At the hybrid DFT (HSE06) level, Ru₂NbTa₃ (#38) shows a ΔHf of -0.41 eV per atom.

At the DFT (PBEsol) level, IrTi₅ (#65) shows a volume of 15.7 A^3/atom.

According to DFT (PBEsol), MgBaSe₂O₆ (#148) has a volume of 14.8 A^3/atom.

According to DFT (r2SCAN), GaIn₄P₅ (#82) has a lattice parameter a of 9.187 angstrom, a c-axis lattice parameter of 5.817 angstrom, a crystallographic density Dx of 4.626 g/cm³ and an average nearest-neighbor distance of 2.462 angstrom.

At the DFT (r2SCAN) level, SnCoGd₃ (#221) shows a density of electronic states g(E) within roughly 0.2 eV on either side of the Fermi level of 0.652 states/eV per atom, a spin polarization near the Fermi level of 56.76 %, a shear modulus (VRH average) of 29.52 GPa, an E_VRH of 75.44 GPa, a single-crystal elastic constant C11 of 92.42 GPa and a single-crystal elastic constant C12 of 38.69 GPa.

At the evGW@r2SCAN level, BeZnCd4Te6 (Cm) shows a calculated direct gap Eg,dir of 2.396 eV.

According to hybrid DFT (HSE06), AuWTi (#164) has a volume of 16.2 A^3/atom.

According to HISS, NaRhSe2 (R-3m) (on the lattice of NaRhS2) has a calculated bandgap of 1.91 eV.

According to DFT (PBEsol), Zn₅Ca₃S₅Se₃ (#156) has a calculated bandgap of 1.22 eV.

According to DFT (r2SCAN), HfAg₂BaSe₃S (#1) has a ΔHf of -1.23 eV per atom.

According to DFT (PBEsol), Bi₂SO₆ (#15) has an electron effective mass of 0.52 m_e.

According to rev-vdW-DF2, hexagonal WC (P-6m2) (remark: without LO-TO splitting) has a highest optical phonon frequency at Γ of 614 cm⁻¹.

According to r2SCAN+SOC, L10 PtCo (#123) (+1.2% uniaxial strain along [110]) has a total magnetic moment per atom of 1.20 μB/atom. Experimentally, unstrained PtCo (P4/mmm) has a net moment of 1.2 μB/atom.

At the DFT (LDA) level, KYSTe (#160) shows a calculated direct gap Eg,dir of 1.842 eV.

At the DFT (PBEsol) level, RhIr₃Mn₂Ta₂ (#69) shows a density of electronic states g(E) within roughly 0.4 eV on either side of the Fermi level of 0.764 states/eV per atom, a spin polarization near the Fermi level of -27.92 %, a shear modulus (VRH average) of 149.6 GPa, an E_VRH of 380.8 GPa, a highest Γ-point phonon frequency of the simulation cell of 243.1 cm⁻¹ and a largest single-site spin moment (m_max) of 2.140 μB.

According to DFT (r2SCAN), Sr₂N₂H (#15) has a lattice parameter a of 13.42 angstrom, a cell length b of 4.250 angstrom, a c-axis lattice parameter of 6.593 angstrom, a crystallographic density Dx of 3.768 g/cm³, an average nearest-neighbor distance of 2.001 angstrom and a β angle of the conventional unit cell of 106.7 °.